{"compound": "tetragonal gold (Au)", "space_group": "I4/mmm, tetragonal", "method": "revPBE", "remark": "doubtful: it relaxed to a cell whose proportions differ from the given one's by over 8%", "cell volume per atom [Å3/atom]": 18.6, "measured": "Au (Fm-3m): volume = 16.88 Å³/atom (293 K, diffraction)"}
{"compound": "tetragonal Cu2Sc", "space_group": "I4/mmm, tetragonal", "method": "r²SCAN", "cell volume per atom [Å3/atom]": 14.9}
{"compound": "layered TiLiO2", "system": "+1.6% [1-100] uniaxial strain", "method": "PBE", "cell volume per atom [Å3/atom]": 9.3}
{"compound": "orthorhombic AuNaCl2", "space_group": "Amm2, orthorhombic", "system": "under an applied pressure of 2 GPa", "method": "PET-OMat-S (machine-learned potential)", "cell volume per atom [Å3/atom]": 21.7}
{"compound": "trigonal Zn3SSeTe", "space_group": "P3m1, trigonal", "system": "+1.5% (11-20) biaxial strain", "method": "Stillinger-Weber (force field)", "cell volume per atom [Å3/atom]": 24.2}
{"compound": "hexagonal iron(II) selenide", "space_group": "P6_3/mmc, hexagonal", "method": "PBE", "cell volume per atom [Å3/atom]": 16.0, "measured": "volume = 17.02 Å³/atom (diffraction)"}
{"compound": "orthorhombic ordered Sn0.25Ge0.75Te", "space_group": "Cmmm, orthorhombic", "method": "PBEsol", "cell volume per atom [Å3/atom]": 28.0}
{"compound": "wurtzite zinc sulphide", "space_group": "P6_3mc, hexagonal", "method": "PBE", "cell volume per atom [Å3/atom]": 20.1, "measured": "volume = 19.81 Å³/atom (diffraction)"}
{"compound": "monoclinic Nb3WSi4", "space_group": "Pm, monoclinic", "method": "PBE", "cell volume per atom [Å3/atom]": 15.3}
{"compound": "cubic MoNb", "space_group": "Pm-3m, cubic", "method": "AM05", "cell volume per atom [Å3/atom]": 16.3}
{"compound": "monoclinic PtCoGeSi", "space_group": "Pm, monoclinic", "system": "-0.75% (001) biaxial strain", "method": "PET-OMat-S (machine-learned potential)", "cell volume per atom [Å3/atom]": 14.3}
{"compound": "rhombohedral WNbTa2C4", "space_group": "R3m, rhombohedral", "method": "PET-MAD-S 1.6 (machine-learned potential)", "cell volume per atom [Å3/atom]": 11.0}
{"compound": "LaCu2", "space_group": "P6/mmm", "method": "PBE+D3(BJ)", "cell volume per atom [Å3/atom]": 20.0, "measured": "volume = 20.76 Å³/atom (diffraction)"}
{"compound": "rhombohedral IrCdSr3O6", "space_group": "R-3c, rhombohedral", "method": "MACE-MPA-0 (machine-learned potential)", "cell volume per atom [Å3/atom]": 14.8}
{"compound": "monoclinic ordered Mg0.5Zn0.5Cl2", "space_group": "P2/m, monoclinic", "method": "PET-OMat-S+D3(BJ) (machine-learned potential)", "cell volume per atom [Å3/atom]": 21.7}
{"compound": "monoclinic MoCrN2", "space_group": "Cm, monoclinic", "method": "MACE-MPA-0 (machine-learned potential)", "cell volume per atom [Å3/atom]": 9.2}
{"compound": "tetragonal RuNbSr2O6", "space_group": "P4/mbm, tetragonal", "method": "SevenNet-0 (machine-learned potential)", "cell volume per atom [Å3/atom]": 13.1}
{"compound": "trigonal Ge2As2Te5", "space_group": "P-3m1, trigonal", "method": "rev-vdW-DF2", "cell volume per atom [Å3/atom]": 27.6}
{"compound": "monoclinic ordered Sn0.5Ge0.5", "space_group": "C2/m, monoclinic", "method": "PBE", "cell volume per atom [Å3/atom]": 23.9}
{"compound": "tetragonal Pd2AgCo2Si5", "space_group": "P4mm, tetragonal", "method": "r²SCAN", "cell volume per atom [Å3/atom]": 13.2}
{"compound": "NbSnS3Se", "space_group": "P3m1", "method": "PBE+D3(BJ)", "cell volume per atom [Å3/atom]": 21.0}
{"compound": "trigonal Cd3Se2Te", "space_group": "P-3m1, trigonal", "method": "PET-OMat-S (machine-learned potential)", "cell volume per atom [Å3/atom]": 25.4}
{"compound": "infinite-layer CuCaO2", "system": "-1.5% (100) biaxial strain", "method": "PBEsol", "cell volume per atom [Å3/atom]": 11.3}
{"compound": "orthorhombic Ti2Hf2CN3", "space_group": "Pmm2, orthorhombic", "system": "-1.5% (010) biaxial strain", "method": "PET-OMAD-S (machine-learned potential)", "cell volume per atom [Å3/atom]": 10.3}